NbMo₃Se₈ (niobium molybdenum selenide) [Pmm2], +1.5% uniaxial strain along [001]; PW91; DOS near E_F (about ±0.4 eV): 0.269 states/eV per atom
Zr₂Ge₂PI [P4mm]; PET-MAD-S 1.6 (machine-learned potential); elastic modulus C44: 26.13 GPa; VRH Poisson's ratio: 0.179; longitudinal acoustic velocity (polycrystalline average): 3.925 km/s; polycrystalline shear wave velocity: 2.455 km/s; Debye temperature from elastic constants: 289.2 K
Ga₅AlAs₆ (gallium aluminum arsenide) [Pm]; DFT-LDA; conduction-band effective mass: 0.04 m0
NaLaPd₁₀ intermetallic [P6/mmm]; SevenNet-l3i5 (machine-learned potential); volume: 18.7 Å³/atom
MgMn2F10 [C2]; r2SCAN meta-GGA; net magnetic moment μ: 0.46 μ_B/atom
θ-Al2O3 [C2/m], +0.5% uniaxial strain along [010]; PET-OMAD-S (machine-learned potential); lowest optical phonon frequency at Γ (imaginary shown as negative): 193.0 cm⁻¹
Ba₂TiTe₄ (barium titanium telluride) [I4/mmm], on the lattice of Ba2ZrTe4; GGA-PBEsol (remark: doubtful); DOS near E_F (about ±0.2 eV): 0.296 states/eV per atom
Cs₅Sr₂As₃ (cesium strontium arsenide) [I4/mmm]; MACE-MPA-0 (machine-learned potential) (remark: without LO-TO splitting); maximum zone-center phonon frequency (no LO-TO splitting): 122 cm⁻¹
ZrTi3O8 [P-4m2], +1.2% biaxial strain in the (001) plane; PET-MAD-S 1.6+D3(BJ) (machine-learned potential); volume: 12.1 Å³/atom
MgZnO2 [P-4m2], +2.4% biaxial strain in the (001) plane; optB88-vdW; conduction-band effective mass: 0.26 m0
CuFeV₄O₁₂ (copper iron vanadium oxide) [P1̄], +1% uniaxial strain along [100], other dimensions held; DFT-LDA; largest local magnetic moment (spin contribution): 3.394 μB; strain energy: 0.239 meV atom⁻¹; σ_uniaxial (tensile > 0): 0.731 GPa
SnTiMoTe₆ (tin titanium molybdenum telluride) [Cm]; GGA-PBE; unit cell dimension a: 15.33 angstrom; unit-cell edge length b: 3.737 angstrom; c-axis length: 9.477 angstrom; D_calc: 6.548 g/cm3; mean NN distance: 2.788 angstrom; angle β between the conventional lattice vectors a and c: 106.2 deg
Mg₂SnSiN₄ [C2], +3.6% biaxial strain in the (001) plane; GGA-PBE; volume: 13.0 Å³/atom
GaAl₂B₃N₆ [P3m1], +4.5% shear strain between [11-20] and [1-100]; SevenNet-l3i5 (machine-learned potential); strain energy: -6.381 meV atom⁻¹; shear stress: -5.560 GPa
ScGaN2 [R-3m], on the lattice of ScAlN2; GGA-PBEsol; lowest optical phonon frequency at Γ (imaginary shown as negative): 157.1 cm⁻¹; average high-frequency dielectric constant: 8.748
TaVS5 [I4mm]; GGA-PBE; volume: 31.4 Å³/atom
HfSSe, ultrathin sheet; GGA-PBE; average two-dimensional elastic modulus E_2D: 72.12 N/m
AlB₃N₄ [P3m1], +1% biaxial strain in the (11-20) plane; HSE06 hybrid DFT; calculated minimum direct energy gap: 6.169 eV
monoclinic Ag₂CO₃, +4.5% biaxial strain in the (100) plane; vdW-DF-C09; strain energy: 19.10 meV atom⁻¹; average in-plane normal stress (+ tensile, − compressive): 5.613 GPa
WTiO₄ (tungsten titanium oxide) [P6̄m2]; r2SCAN meta-GGA; calculated band-gap energy: 0.00 eV
MoRhCo₂ intermetallic [P3m1]; SevenNet-0 (machine-learned potential); lowest optical phonon frequency at Γ (imaginary shown as negative): 52.37 cm⁻¹
Sr2HfSnO6 [I4/m]; SCAN (remark: doubtful: it includes the strain energy of another functional's geometry); formation enthalpy: -3.16 eV atom⁻¹
ScAl₂As₃ (scandium aluminum arsenide) [P6̄m2], on the lattice of ScAl2P3; GGA-PBE; DOS near E_F (about ±0.2 eV): 0.225 states/eV per atom
delafossite ScCuO₂ [R3̄m]; GGA-PBEsol; unit cell dimension a: 3.207 angstrom; c-axis length: 16.98 angstrom; D_calc: 4.627 g/cm3; mean NN distance: 1.890 angstrom; shortest O–X distance (X in the first shell): 1.817 angstrom; d_max from O to its first coordination shell: 1.817 angstrom [lab value: a = 3.216, c = 17.089 Å (diffraction)]
CaMg₂As₂ (calcium magnesium arsenide) [P3̄m1], +1.6% biaxial strain in the (0001) plane; GGA-PBEsol; total (electronic + ionic) dielectric constant: 16.3
Ti₃GeO₈ [P3m1], +2% biaxial strain in the (11-20) plane, other dimensions held; GFN1-xTB (tight binding); strain energy: 8.246 meV atom⁻¹; average in-plane normal stress (+ tensile, − compressive): 3.027 GPa
nickeline (NiAs) [P63/mmc], -2% biaxial strain in the (0001) plane; GGA-PBEsol; DOS near E_F (about ±0.2 eV): 0.505 states/eV per atom; strain energy: 9.018 meV atom⁻¹; average in-plane normal stress (+ tensile, − compressive): -5.204 GPa
Sc₄In₂AlN₇ (scandium indium aluminum nitride) [R3m], +1.5% uniaxial strain along [0001], other dimensions held; GGA-PBE; calculated band-gap energy: 0.92 eV
GeSi₂N₄ [Cc], -0.8% uniaxial strain along [010]; GGA-PBE; calculated band-gap energy: 3.28 eV
CrTaO₄ (chromium tantalum oxide) [I4₁md], +1% biaxial strain in the (001) plane; GGA-PBE; net magnetic moment μ: 0.50 μ_B/atom
BaSr₂Ti₃O₉ (barium strontium titanium oxide) [P3̄m1]; mBJ; calculated band-gap energy: 2.76 eV
SiO2 [Fd-3m], +2.4% uniaxial strain along [001]; non-SCC DFTB (tight binding); strain energy: 2.565 meV atom⁻¹; σ_uniaxial (tensile > 0): 2.176 GPa